Formula  Space group  Theory  Result  expt.
xenotime TbPO₄  -  MS2  cell parameter a 6.912 angstrom; c 6.014 angstrom  a = 6.932, c = 6.061 Å (xenotime, single crystal, single-crystal X-ray diffraction)
orthorhombic CaZrO₃  -  vdW-DF2  cell parameter a 5.876 angstrom; length of lattice vector b 8.171 angstrom; c 5.680 angstrom  a = 4.02 Å (perovskite, on the paper's own axes)
CoCO3  R-3c  revTPSS  cell parameter a 4.675 angstrom; c 14.779 angstrom  a = 4.658, c = 14.958 Å (calcite type (cobalticalcite), 299 K, X-ray diffraction)
Heusler Pd₂HfAl  -  HSE06 hybrid DFT  cell parameter a 6.393 angstrom  a = 6.367 Å (295 K, powder X-ray diffraction)
CaMgSi  Pnma  DFT (PBEsol)  cell parameter a 7.392 angstrom; length of lattice vector b 4.393 angstrom; c 8.240 angstrom  a = 7.441, b = 4.41, c = 8.292 Å (100 K, diffraction, on the paper's own axes)
spinel CdSc₂S₄  -  DFT-LDA  cell parameter a 10.559 angstrom  a = 10.733 Å (spinel)
chalcopyrite CuInSe₂  I-42d, no. 122  DFT (PBE)  cell parameter a 5.867 angstrom; c 11.812 angstrom  a = 5.784, c = 11.627 Å (powder)
Li2In2GeS6  Cc  rVV10  cell parameter a 12.343 angstrom; length of lattice vector b 7.113 angstrom; c 12.327 angstrom; crystallographic angle β 110.57 °  a = 12.165, b = 7.084, c = 12.131 Å (single crystal, 296 K, single-crystal diffraction, on the paper's own axes)